First-principles data

Q: What does PET-OMat-S (machine-learned potential) give for rhombohedral LaSbTi2O6 (R3)?
A: The volume is 12.9 Å³ per atom.

Task: estimate the GFN1-xTB (tight binding) result for trigonal ordered Si0.5Ge0.5 (P-3m1).
Answer: volume 23.1 Å³ per atom

Q: What does revPBE give for HfN (Fm-3m) (at 9 GPa)?
A: The volume is 11.4 Å³ per atom.
In experiments on HfN (Fm-3m) at ambient pressure, the volume is 11.53 Å³/atom (diffraction).

Q: What does r2SCAN give for body-centered tetragonal indium (under an applied pressure of 4 GPa)?
A: The volume is 24.3 Å³ per atom.
As measured, In (I4/mmm) at ambient pressure has a volume of 25.49 Å³/atom (diffraction).

Q: What does MACE-MPA-0+D3(BJ) (machine-learned potential) give for InGa3B4O12 (R32) (-0.8% biaxial strain in the (0001) plane)?
A: The volume is 9.5 Å³ per atom.

Q: What does MACE-MPA-0 (machine-learned potential) give for orthorhombic Ba3SrSn4O12 (Pmm2) (uniaxially strained by -2.4% along [100])?
A: The volume is 14.3 Å³ per atom.

Task: estimate the PET-OMAD-S+D3(BJ) (machine-learned potential) result for rock-salt silver chloride (Fm-3m) (P21/m symmetry prior to optimization).
Answer: volume 19.3 Å³ per atom
Experimentally, it has a volume of 21.33 Å³/atom (diffraction).

Q: What does PBEsol give for tetragonal hafnium oxide (HfO2) (P4_2/nmc) (under biaxial strain of +1.5% in the (001) plane)?
A: The volume is 11.1 Å³ per atom.
Experimentally, unstrained HfO2 (P21/c) has a volume of 11.53 Å³/atom (diffraction).

Q: What does r2SCAN give for cubic MgIr2Al (Fm-3m)?
A: The volume is 13.9 Å³ per atom.

Task: estimate the r2SCAN result for tetragonal SrCaRu2O6 (I-42m) (uniaxially strained by +1% along [100]).
Answer: volume 11.9 Å³ per atom

Task: estimate the PBEsol result for rhombohedral YSc3AlN5 (R3m).
Answer: volume 11.2 Å³ per atom

Task: estimate the BLYP result for cubic LiIn2Sn (Fm-3m).
Answer: volume 28.6 Å³ per atom